{"formula": "Ba2SnTe3", "sg": "P-3m1", "case": "(11-20) surface, 4.8 Å film", "xc": "HISS+SOC", "theoretical minimum direct band gap [eV]": 2.379}
{"formula": "Cd2HgSeTe2(010) slab", "sg": "No. 8", "case": "t_film = 4.5 Å", "xc": "HSE06 hybrid DFT", "theoretical minimum direct band gap [eV]": 2.438}
{"formula": "Bi2Ge2O7(110) slab", "sg": "No. 12", "case": "t_film = 17.0 Å", "xc": "HSE06 hybrid DFT", "theoretical minimum direct band gap [eV]": 3.428}
{"formula": "chalcopyrite CuBSe2(110) slab", "sg": "No. 122", "case": "t_film = 9.3 Å", "xc": "HISS", "theoretical minimum direct band gap [eV]": 2.684}
{"formula": "Ca2PtO4", "sg": "Pbam", "xc": "HISS+SOC", "theoretical minimum direct band gap [eV]": 4.193}
{"formula": "BiSO3F(010) slab", "sg": "No. 11", "case": "t_film = 7.1 Å", "xc": "HSE06 hybrid DFT", "theoretical minimum direct band gap [eV]": 4.411}
{"formula": "Cs2MgSnTe4", "sg": "I-42m", "case": "(100) surface, 13.6 Å film", "xc": "N12-SX", "theoretical minimum direct band gap [eV]": 2.232}
{"formula": "6H-lead diiodide", "case": "2D sheet, 2 ML", "xc": "r2SCAN+D3(BJ)", "theoretical minimum direct band gap [eV]": 2.893, "lab value": "PbI2 (R-3m): band gap = 2.8 eV (film, 2 layers, scanning tunnelling spectroscopy)"}
{"formula": "CaZrP2(11-20) slab", "sg": "No. 160", "case": "t_film = 9.4 Å", "xc": "HSE06 hybrid DFT", "theoretical minimum direct band gap [eV]": 0.222}
{"formula": "ordered In0.25Ga0.75P0.75Sb0.25(11-20) slab", "sg": "No. 156", "case": "t_film = 8.1 Å", "xc": "HISS+SOC", "theoretical minimum direct band gap [eV]": 2.135}
{"formula": "Cd2ZnWO6(010) slab", "sg": "No. 14", "case": "t_film = 11.0 Å", "xc": "HSE06 hybrid DFT", "theoretical minimum direct band gap [eV]": 3.804}
{"formula": "In2Ga2S5Se", "sg": "C2", "case": "(100) surface, 18.6 Å film", "xc": "HSE06 hybrid DFT", "remark": "doubtful: the cells may differ in a second way, such as a distortion that only some of them made, so their differences needn't come from the stated change", "theoretical minimum direct band gap [eV]": 1.939}
{"formula": "barium titanium oxide(001) slab", "sg": "No. 12", "case": "t_film = 12.1 Å", "xc": "HISS", "theoretical minimum direct band gap [eV]": 5.921, "lab value": "bulk BaTiO3 (tetragonal, P4mm): smallest direct gap = 3.05 eV (single crystal, 298 K, from k^2 extrapolation, optical absorption edge)"}
{"formula": "Cs2SiH6", "sg": "No. 164", "xc": "DFT (PBEsol)", "theoretical minimum direct band gap [eV]": 2.223}
{"formula": "AcSCl", "sg": "F-43m", "case": "(110) surface, 12.3 Å film", "xc": "HISS", "theoretical minimum direct band gap [eV]": 4.603}
{"formula": "CdZn4S2Se3", "sg": "Imm2", "case": "(100) surface, 3.9 Å film", "xc": "r2SCAN meta-GGA", "theoretical minimum direct band gap [eV]": 2.770}